formula & space group & system & theory & remark & result & experimental value \\
\hline
Zn$_3$STe$_2$ & P3m1, #156 & (11-20) surface, thickness t = 6.2 Å & HSE06@PBE & - & electron affinity 3.45 eV & - \\
ordered In$_{0.2}$Ga$_{0.4}$Al$_{0.4}$Sb & R3m, #160 & (11-20) surface, thickness t = 8.9 Å & r²SCAN & doubtful: it includes the strain energy of another functional's geometry & surface energy 0.53 J/m² & - \\
Sr$_3$CrN$_3$ & P6$_3$/m, #176 & (0001) surface, thickness t = 13.1 Å & PBE & doubtful & mean distance to the nearest neighbour 2.119 Å; distance between the film's outermost nuclei 10.46 Å; shortest distance between two atoms 1.725 Å & - \\
PtNiGe & Pmmn, #59 & (100) surface, thickness t = 9.8 Å & r²SCAN & - & surface energy 1.22 J/m² & - \\
ordered GeS$_{0.5}$Se$_{0.5}$ & P2$_1$/m, #11 & 2D sheet, 4-layer stack & HSE06@PBE & - & ionization potential 5.02 eV & GeS0.5Se0.5 (alloy, Pnma): ionisation energy 5.6 eV (XPS) \\
MoSTe & P3m1, #156 & I$_{\mathrm{Te}}$ center (site 4 of 4), 8.33% I-doped & PBE+D3(BJ) & - & density of states within about 0.4 eV of the Fermi level 0.177 states/eV per atom & - \\
Hf$_2$ZrCN$_2$ & I4mm, #107 & Ti$_{\mathrm{Hf}}$ center (next to 1 C and 5 N), 10% Ti-doped & optB88-vdW & - & density of states within about 0.4 eV of the Fermi level 0.254 states/eV per atom & - \\
Sn$_4$C$_3$Ge & R3m, #160 & Sn$_{\mathrm{Ge}}^{×}$ center, supercell of 32 atoms & PW91 & - & density of states within about 0.4 eV of the Fermi level 0.185 states/eV per atom & - \\
ordered Si$_{1.5}$Ge$_{0.5}$C & Imm2, #44 & (100) surface, thickness t = 9.4 Å & PBEsol & - & mean distance to the nearest neighbour 1.957 Å; distance between the film's outermost nuclei 9.355 Å; shortest distance between two atoms 1.802 Å & - \\
Mg$_5$ZnO$_6$ & C2/m, #12 & N$_{\mathrm{O}}$ center (next to 5 Mg and 1 Zn), site fraction 1/12 & PBE & - & lattice constant a 15.71 Å; lattice constant b 3.025 Å; lattice constant c 5.210 Å; mean distance from the doped site to its 6 nearest neighbours 2.143 Å; change in volume per atom 0.859 % & - \\
α-platinum dioxide & P-3m1, #164 & 2D sheet, 4-layer stack & HSE03 & - & ionization potential 8.06 eV & - \\
4H-tin disulfide & - & 2D sheet, 4-layer stack & HSE06@PBE & doubtful & ionization potential 7.16 eV & SnS2 (P-3m1): ionisation energy 6.54 eV \\
Sc$_2$InN$_3$ & Immm, #71 & - & PBEsol & doubtful: it includes the strain energy of another functional's geometry & energy of formation -1.30 eV per atom & - \\
Ga$_3$As$_2$Sb & Imm2, #44 & - & SevenNet-l3i5 (machine-learned potential) & - & volume 25.6 Å³ per atom & - \\
hexagonal close-packed lutetium & - & (0001) surface, thickness t = 21.9 Å & PBE & - & surface energy 1.16 J/m² & - \\
alpha-cesium hydrogen difluoride & I4/mcm, #140 & Cu$_{\mathrm{i}}^{×}$ center, supercell of 32 atoms & r²SCAN & - & computed widest gap near the Fermi level 2.263 eV; computed gap between filled and empty levels 1.665 eV & - \\
KNa2Cl3 & Immm & - & PBE+D3 & - & computed smallest direct gap 5.044 eV & - \\
RhAl$_3$ & Pm-3m, #221 & V$_{\mathrm{Al}}^{×}$ center, Al-rich case, periodic cell with 32 atoms & PBEsol & - & defect formation energy 0.34 eV & - \\
K$_2$SeBr$_3$Cl$_3$ & R-3m, #166 & - & r2SCAN+D3(BJ) & - & lattice constant a 7.165 Å; lattice constant c 34.89 Å; density 3.232 g/cm³; mean distance to the nearest neighbour 2.681 Å; mean distance from K to its 9 nearest neighbours 3.520 Å & - \\
ZrTiCSe & R3m & - & PBEsol & - & density of states within about 0.4 eV of the Fermi level 0.378 states/eV per atom & - \\
zincite (zinc oxide) & - & (10-10) surface, thickness t = 11.2 Å & PBE+rVV10L & doubtful: it includes the strain energy of another functional's geometry & surface energy 1.12 J/m² & - \\
Ta$_3$GeSi$_5$ & C2, #5 & - & PET-OMat-S (machine-learned potential) & without LO-TO splitting & top optical phonon 395 cm⁻¹ & - \\
zinc-blende Sn$_{0.5}$Ge$_{0.5}$ & - & (110) surface, H-capped slab of thickness 4.3 Å & PBE & - & ionization potential 5.01 eV & - \\
LaAuGe & P6$_3$mc, #186 & - & PBE & - & lattice constant a 4.539 Å; lattice constant c 8.105 Å & a = 4.462, c = 8.161 Å (diffraction) \\